Simulation summary

magnesium germanium nitride [R3m], -0.5% uniaxial deformation along [0001] by r2SCAN meta-GGA => cell volume per atom 11.9 Å3/atom
Ta2MoB4 [Immm] by r2SCAN meta-GGA => cell volume per atom 10.1 Å3/atom
AgLiNaSb [P6$_3$mc], +0.5% (0001) biaxial strain by DFT (PBEsol) => cell volume per atom 21.5 Å3/atom
CsK2P [Fm-3m] by PBEsol+D3(BJ)-ATM => cell volume per atom 30.1 Å3/atom
D022 TaPd3 [I4/mmm], +3% biaxial strain in the (001) plane by EAM (force field) => cell volume per atom 15.8 Å3/atom [lab value: unstrained TaPd3 (I4/mmm): volume 15.01 Å³/atom (diffraction)]
Si$_2$Ta$_3$Zr [Fmm2] by r2SCAN meta-GGA => cell volume per atom 16.7 Å3/atom
GaIrMg [I4mm], +2% (001) biaxial strain by r2SCAN meta-GGA => cell volume per atom 15.3 Å3/atom
AgF$_6$GeTl [P312] by SevenNet-0 (machine-learned potential) => cell volume per atom 19.1 Å3/atom
GaIn$_3$Sb$_4$ [P$\bar{4}$m2] by DFT (PBEsol) => cell volume per atom 33.1 Å3/atom
selenium dioxide [P2$_1$2$_1$2$_1$] by BEEF-vdW (remark: doubtful: it relaxed to a cell whose proportions differ from the given one's by over 8%) => cell volume per atom 17.1 Å3/atom [lab value: SeO2 (P42/mbc): volume 14.75 Å³/atom (286 K, diffraction)]
Ta$_5$W [P$\bar{3}$m1], P = 4 GPa by DFT (PBEsol) => cell volume per atom 17.0 Å3/atom
Ag$_3$RuY$_4$ [P4/mmm] by r2SCAN-L => cell volume per atom 22.9 Å3/atom
Al$_2$GaPd$_2$ [P$\bar{3}$m1] by SevenNet-l3i5 (machine-learned potential) => cell volume per atom 16.6 Å3/atom
Ag5BrI4 [I4/mmm], -1% biaxial strain in the (110) plane by CHGNet 0.3.0+D3(BJ) (machine-learned potential) => cell volume per atom 26.6 Å3/atom
SnO2 [Ibam] by rMS-RPBEl => cell volume per atom 17.8 Å3/atom [lab value: SnO2 (P42/mnm): volume 11.92 Å³/atom (diffraction)]
Nb$_3$S$_2$ [I4/mmm] by rev-vdW-DF2 => cell volume per atom 17.1 Å3/atom
K$_3$ORb$_3$Se$_2$ [Fmm2] by SevenNet-0 (machine-learned potential) => cell volume per atom 32.4 Å3/atom
InRuZr$_2$ [P4/mmm], P = 8 GPa by TPSS => cell volume per atom 18.7 Å3/atom
Bi$_3$IO$_4$ [P4/mmm] by MACE-MPA-0 (machine-learned potential) => cell volume per atom 20.0 Å3/atom
LaLuO3 [Pnma], -1% uniaxial strain along [100] by r2SCAN meta-GGA => cell volume per atom 14.6 Å3/atom
diniobium nitride [R$\bar{3}$m] by TPSS => cell volume per atom 13.8 Å3/atom
CuInSn$_2$ [P4/mmm] by OFR2 => cell volume per atom 22.1 Å3/atom
sphalerite-type cadmium telluride, -0.8% uniaxial deformation along [110] by r2SCAN meta-GGA => cell volume per atom 35.2 Å3/atom [lab value: unstrained CdTe (F-43m): volume 34.01 Å³/atom (diffraction)]
cubic Laves phase Cr$_2$Ti by DFT (PBEsol) => cell volume per atom 13.0 Å3/atom [lab value: Cr2Ti (P63/mmc): volume 14.05 Å³/atom (diffraction)]